First-principles data

| Formula | Space group | System | observed | Method | Remark | Result |
|---|---|---|---|---|---|---|
| ordered Ag2Si0.5Ge0.5S3 | Cm, no. 8 | - | - | PET-OMat-S (machine-learned potential) | - | lowest zone-centre optic mode frequency (negative when imaginary) 28.56 cm-1 |
| ordered In0.6Ga0.4P0.6As0.4 | Imm2, no. 44 | (001) in-plane biaxial strain of +2% | - | r2SCAN+D4 | - | theoretical VBM–CBM gap 0.78 eV |
| Zr3Ti3MnCo2Pd3 | Cmm2, no. 35 | - | - | SevenNet-l3i5 (machine-learned potential) | - | aggregate shear-wave velocity V_S 1.792 km s⁻¹; Debye temperature from elastic constants 239.3 K |
| WTa2VC3 | R3m | - | - | SevenNet-0 (machine-learned potential) | - | single-crystal elastic constant C44 86.25 GPa; Poisson's ratio (Hill) 0.350; polycrystalline P-wave velocity 4.934 km s⁻¹; aggregate shear-wave velocity V_S 2.367 km s⁻¹; Debye temperature from elastic constants 349.1 K |
| LaYBiTe | Cm, no. 8 | - | - | DFT-r2SCAN | - | N(E) within ~0.4 eV of E_F 0.479 states/eV per atom |
| MnSn4 | Im-3m, no. 229 | - | - | DFT (LDA) | - | magnetization M 0.67 μB per atom |
| CaMgSi | Pnma, no. 62 | - | volume = 22.93 Å³/atom (296 K, diffraction) | DFT (LDA) | - | cell volume per atom 21.6 Å³ per atom |
| Ba3FeBi2O9 | P-3m1, no. 164 | applied [11-20]–[1-100] shear of +2.25% | - | DFT-PBEsol | without LO-TO splitting | maximum zone-center phonon frequency (no LO-TO splitting) 539 cm-1 |
| CaBi2ZrO6 | R3, no. 146 | 6 GPa | - | DFT-PBEsol | - | cell volume per atom 13.9 Å³ per atom |
| In3Te2 | C2/m, no. 12 | - | - | DFT-r2SCAN | - | cell volume per atom 31.0 Å³ per atom |
| Hg3Se2Te | Imm2 | - | - | DFT-r2SCAN | - | cell volume per atom 31.5 Å³ per atom |
| CaSnO3 | Imma | - | CaSnO3 (Pm-3m): volume = 10.97 Å³/atom (diffraction) | DFT (LDA) | - | cell volume per atom 12.4 Å³ per atom |
| ordered As2Se1.5Te1.5 | Cm, no. 8 | (100) in-plane biaxial strain of -1% | - | r2SCAN+D3(BJ) | - | lowest zone-centre optic mode frequency (negative when imaginary) 30.08 cm-1 |
| Sc2Zr2CoNiZn2 | I4mm, no. 107 | 8 GPa | - | DFT (LDA) | doubtful: the average over energy may be far from the value at the Fermi level itself, and can even change the other way | N(E) within ~0.2 eV of E_F 0.824 states/eV per atom |
| NaYW2O8 | I-4, no. 82 | - | - | DFT-HSE06 | - | cell volume per atom 12.7 Å³ per atom |
| La2NiCuC | P4/mmm, no. 123 | - | - | r2SCAN+rVV10 | - | cell volume per atom 20.3 Å³ per atom |